DFT results

PBEsol, at the ground state's structure predicts that Lu$_4$Hf$_3$O$_{12}$ (P$\bar{1}$, #2) (site: Lu3) has an estimated depth of Ce³⁺'s 5d level below the conduction band of 0.65 eV.
r2SCAN+rVV10 gives Gd$_2$Os (P$\bar{3}$m1, #164) a net moment of 0.0 μB per atom.
r²SCAN gives Sr3Hg2Tl (Cmmm) a density of 7.51 g/cm³, an energy above competing phases of -2 meV/atom, a cohesive energy of 1.96 eV/atom and a states at Fermi level of 0.57 per eV per atom.
r²SCAN predicts that a neutral vacant indium site in LaIrIn$_2$ (Cmcm, #63) has a change of the net moment by a vacancy of 0.00 μB.
Experimentally, BiFeO3 (perovskite) has a saturation moment per atom of 0.01 μB (in a saturating field, 5 K, weak ferromagnetism of canted antiferromagnet, epitaxial film, SQUID magnetometry). HSE06 gives beta-BiFeO3 (Pnma) a net moment of 0.0 μB per atom.
r²SCAN gives the (02-21) surface of Zn3Ga2Se6 (R3) a surface energy of 0.5 J/m².
In the lab, Al4SiC4 (P63mc) shows a volume of 11.20 Å³/atom (298 K, diffraction). r2SCANh gives alpha-Al$_4$SiC$_4$ a volume of 11 Å³ per atom.
HSE06 predicts that Rb2TiTe3O12 (R-3m) has a computed least direct gap of 3.71 eV and a computed band gap with spin-orbit coupling of 3.42 eV.
HSE06 predicts that AgMg2GaS4 (Pmn21) has a computed band gap of 3.4 eV.
r2SCAN+rVV10 predicts that Rb$_3$(SH)S(130) (P2$_1$/c, #14) has a surface energy of 0.3 J/m².
r²SCAN predicts that CuTa$_2$S$_4$ (Pmc2$_1$, #26) has a volume of 18 Å³ per atom.
r2SCAN+rVV10 predicts that the (10-1) surface of YSb3Te6 (P21/m) has a surface energy of 0.2 J/m².
r²SCAN predicts that a neutral vacant nitrogen site in CaLu$_2$ZrN$_4$ (Cmmm, #65) (N-rich) has a defect formation energy of 2.8 eV.
the study of doping limits (r2SCAN, against HSE06's band edges) gives Ag4HgGe2S7 (Cc) a n-type doping limit below the conduction-band bottom of 0.535 eV and a p-type doping limit above the valence-band top of 0.48 eV.
r²SCAN predicts that Ti$_3$SnN (Pm$\bar{3}$m, #221) has a bulk modulus of 151 GPa.
r²SCAN predicts that the (11-20) surface of Ba3Ir2O9 (R-3c) has a surface energy of 0.6 J/m².
HSE06 predicts that Ba$_3$Ta$_2$O$_8$ (R$\bar{3}$m, #166) has a computed band gap of 6.0 eV.
r2SCAN+rVV10 gives Ag$_2$MgGeTe$_4$ (I$\bar{4}$2m, #121) a volume of 31 Å³ per atom.
r²SCAN predicts that Pd$_7$Au$_5$ (C2/m, #12) has a bulk modulus of 171 GPa.
HSE06 predicts that defect chalcopyrite ZnAl$_2$Te$_4$ has a computed band gap of 2.5 eV.
r2SCAN, of the electrons alone, at long wavelengths predicts that CaY2O4 (Fd-3m) has a birefringence of 0.000 and a refractive index of 1.864.
r2SCAN+rVV10 gives Ag$_2$ZnSiTe$_4$(102) (I$\bar{4}$, #82) (remark: a learned potential puts a cut that couldn't be used 0.08 J/m² lower) a semilocal electron affinity of 4.15 eV and a semilocal ionisation energy of 5.25 eV.
r²SCAN predicts that Cd$_2$SnGeP$_4$ (I$\bar{4}$, #82) has a shear modulus of 35 GPa and a Young's modulus of 89 GPa.
r²SCAN predicts that Li$_2$IrGa (F$\bar{4}$3m, #216) has an elongation of the equilibrium shape of 1, a flatness of the equilibrium shape of 1, a share of the equilibrium shape on its main form of face of 89.6 %, a mean surface energy of the equilibrium shape of 0.99 J/m², a formation energy of a 5 nm particle of -0.337 eV per atom and a sphericity of the equilibrium shape of 0.88.